First-principles data

Li4AgBr5 [I4/mmm] (at 0.5 GPa) was studied in B3LYP, where its calculated minimum direct band gap equals 5.013 eV. GeSiN$_2$O [P2$_1$, #4] (under uniaxial strain of +2% in the [010] direction, other dimensions fixed) was studied in HSE06@PBE, where its calculated minimum direct band gap equals 5.106 eV. Measurements on CdTe (F-43m) find a band gap of 1.45 eV (bulk). zinc-blende CdTe [F$\bar{4}$3m, #216] was studied in rSCAN, where its calculated minimum direct band gap equals 1.103 eV. In experiments on Cd0.5Zn0.5S0.5Se0.5 (wurtzite, P63mc), the band gap is 2.43 eV (film, 300 K, optical transmission). Within GW (G0W0 from PBEsol), CdZnSSe [Pmm2, #25] ([001] axis strained uniaxially by +1.6%) is found to have a calculated minimum direct band gap of 1.505 eV. Hf$_2$GeSiO$_8$ [Imm2, #44] was studied in revTPSS, where its calculated minimum direct band gap equals 2.413 eV. Mg2GeSiN4 [P21] was studied in HSE06@PBE, where its calculated minimum direct band gap equals 4.971 eV. Within GW (G0W0 from PBE), SnWO5 [Pm] (+2.25% biaxial strain in the (010) plane) is found to have a calculated minimum direct band gap of 3.034 eV. Within DFT (LDA), Cd$_3$S$_2$Se [P3m1, #156] (+1.5% (0001) biaxial strain, out-of-plane dimension fixed) is found to have a calculated minimum direct band gap of 0.390 eV. Within PBE0@PBE, LiAg3H4F8 [R-3m] (at 6 GPa) is found to have a calculated minimum direct band gap of 4.616 eV. Within HSEsol, Na$_3$Cu$_5$O$_4$ [Cm, #8] is found to have a calculated minimum direct band gap of 2.245 eV. Ba2SnTiO6 [P4mm] was studied in DFT-r2SCAN, where its calculated minimum direct band gap equals 3.210 eV. PbSrZr$_2$O$_6$ [Cm, #8] was studied in HSE06@PBE, where its calculated minimum direct band gap equals 5.277 eV. Ga5AlN6 [P31m] (+1.5% biaxial strain in the (0001) plane, other dimensions held) was studied in HSE06@PBE, where its calculated minimum direct band gap equals 3.083 eV. Al2YLuO6 [I-42m, no. 121] was studied in DFT-PBEsol, where its calculated minimum direct band gap equals 3.760 eV. Li$_5$PH$_2$ [P4/mmm, #123] was studied in PBE+D3, where its calculated minimum direct band gap equals 0.849 eV. Experiment gives Mg0.5Zn0.5O (alloy, P63mc) a band gap of 4.5 eV (film). ordered Mg$_{0.5}$Zn$_{0.5}$O [Pmc2$_1$, #26] ([100] axis strained uniaxially by +3%) was studied in PBEsol+D3(BJ), where its calculated minimum direct band gap equals 1.992 eV.